| Crystal | Space group | System | Method | Result | expt. |
|---|---|---|---|---|---|
| tetragonal Cu$_{3}$Rb$_{2}$O$_{4}$(001) surface | I4/mmm | - | r2SCAN+U+rVV10 | surface energy γ 0.2 J m⁻² | - |
| trigonal Sc$_{5}$GeNb$_{18}$S$_{36}$ | P312 | - | r2SCAN+rVV10 | weighted surface energy γ̄ (Wulff shape) 0.65 J m⁻²; Wulff area ratio A$_{hkl}$/A$_{total}$ for the dominant form 73 %; equilibrium crystal shape (ECS) flatness 5.11; crystal elongation from the Wulff construction 1; sphericity of the Wulff shape 0.61; formation energy at a particle size of 5 nm -1.398 eV atom⁻¹ | - |
| Hf7AgB12Bi | P3m1 | - | r²SCAN | mass per unit volume 11.41 g/cm3; energy above the convex hull of competing phases 40 meV atom⁻¹; energy of cohesion 6.80 eV atom⁻¹; density of states at the Fermi level 0.13 per eV per atom | - |
| orthorhombic Pd$_{2}$Ca$_{2}$Sb(211) surface | Immm | sites: 2 | RPA, on RPBE's structures | RPA adsorption energy of H -0.62 eV; CO adsorption energy (RPA) -0.64 eV; RPA adsorption energy of H relative to that of CO 0.02 eV | - |
| monoclinic NiCaSr | P2$_{1}$/m | - | r2SCAN+rVV10 | E$_{form}$ 0.0 eV atom⁻¹ | - |
| tetragonal Be$_{4}$ZnO$_{5}$ | I-4 | - | r²SCAN | V/N 8 A^3/atom | - |
| niggliite (SnPt) | - | (10-10)-oriented surface | r²SCAN | r²SCAN adsorption energy E$_{ads}$ of molecularly adsorbed H$_{2}$S -0.16 eV | - |
| tetragonal Ga$_{8}$CoZr$_{2}$ | P4/mmm | - | r²SCAN | modulus of rigidity 51 GPa; modulus of elasticity 133 GPa | - |
| trigonal Al$_{3}$CuPd$_{2}$ | P-3m1 | - | r²SCAN | K$_{0}$ 161 GPa | - |
| tetragonal In$_{4}$Au$_{4}$Ba(103) surface | P4$_{2}$/nmc | - | r²SCAN | surface energy γ 0.7 J m⁻² | - |
| tetragonal Tc$_{2}$Mo$_{2}$Ti$_{3}$(105) surface | I4/mmm | - | r²SCAN | surface energy γ 2.8 J m⁻² | - |
| trigonal SnPbGa$_{3}$Hf$_{10}$C$_{6}$ | P3m1 | - | GGA-PBEsol | magnetization M 0.0 μB per atom | - |
| tetragonal Y$_{2}$LiBr$_{3}$ | I4/mmm | - | r²SCAN | modulus of rigidity 18 GPa; modulus of elasticity 45 GPa | - |
| orthorhombic Al$_{4}$Ru$_{4}$TiSc | Cmmm | - | r²SCAN | E$_{form}$ -0.8 eV atom⁻¹ | - |
| Bi2S3 | R-3m | - | vdW-DF-cx | E$_{form}$ -0.4 eV atom⁻¹ | Bi2S3 (Pnma): formation enthalpy = -143.1 kJ/mol, or -0.2966 eV/atom (298 K, tabulated standard enthalpy of formation) |
| monoclinic CsGa$_{4}$O$_{4}$H$_{3}$F$_{8}$ | Cm | - | HSE | calculated lowest direct bandgap 4.90 eV; calculated band gap including spin-orbit coupling 4.82 eV | - |
| GeP2S6 | R3 | - | r2SCAN+rVV10 | modulus of rigidity 19 GPa; modulus of elasticity 47 GPa | - |
| monoclinic Cu$_{3}$YO$_{6}$ | C2/m | - | r2SCAN+U+rVV10 | mass per unit volume 5.51 g/cm3; energy above the convex hull of competing phases 138 meV atom⁻¹ | - |
| tetragonal Th$_{2}$CAs(101) surface | I-42d | - | r2SCAN+rVV10 | surface energy γ 1.4 J m⁻² | - |
| trigonal Pb$_{2}$Ca$_{3}$As$_{2}$Se$_{2}$ | P-3m1 | - | r2SCAN+rVV10 | E$_{form}$ -1.4 eV atom⁻¹ | - |
| monoclinic OsGe$_{2}$ | C2/m | gallium dissolved at low concentration | DFT-LDA | ΔH$_{sol}$(Ga) -0.50 eV; solution enthalpy ΔH$_{sol}$ of Ga at the solid solubility limit -0.17 eV; change in supercell volume due to one Ga atom -0.4 Å3; heat of solution at saturation minus that from the element 0.33 eV | - |
| Hf2Zr2NbC4N | R-3m | - | r²SCAN | modulus of rigidity 194 GPa; modulus of elasticity 465 GPa | - |
| tetragonal LaCaAsTe | P4/mmm | - | r2SCAN+rVV10 | modulus of rigidity 35 GPa; modulus of elasticity 87 GPa | - |
| monoclinic InZr$_{4}$N | P2/m | V$_\text{N}^{×}$ center, under nitrogen-rich conditions | r²SCAN | E$_{f}$ 4.1 eV | - |
| triclinic Re$_{8}$AgTe$_{8}$Se$_{8}$Cl$_{31}$ | P1 | - | HSE06+D3 | calculated band-gap energy 2.5 eV | - |
| CsYAu4 | P6/mmm | - | r²SCAN | V/N 28 A^3/atom | - |
| Rh4Ga2Al3 | I4/mmm | - | r²SCAN | K$_{0}$ 188 GPa | - |
| LiCuZn4 | Amm2 | - | GGA-PBEsol | E$_{form}$ -0.1 eV atom⁻¹ | - |
| Ca4Bi2O9 | P-3c1 | - | r²SCAN | E$_{form}$ -2.3 eV atom⁻¹ | - |
| tetragonal BiSr$_{2}$BaI$_{3}$ | P4/mmm | H$_\text{i}$ center | r2SCAN, against HSE06's band edges | donor transition level below the conduction band minimum 1.07 eV; acceptor energy level E$_{A}$ measured from the top of the valence band 0.32 eV; min(E$_{T}$ − E$_{V}$, E$_{C}$ − E$_{T}$) for the deepest defect level 0.32 eV; E$_{f}$(H_i⁺, E$_{F}$ = E$_{VBM}$) 1.19 eV | - |
| monoclinic TiHfYKO$_{6}$ | P2$_{1}$/c | - | HSE | calculated lowest direct bandgap 4.58 eV | - |
| orthorhombic PdTlO$_{2}$ | Imma | - | GGA-PBEsol | calculated band-gap energy 0.0 eV | - |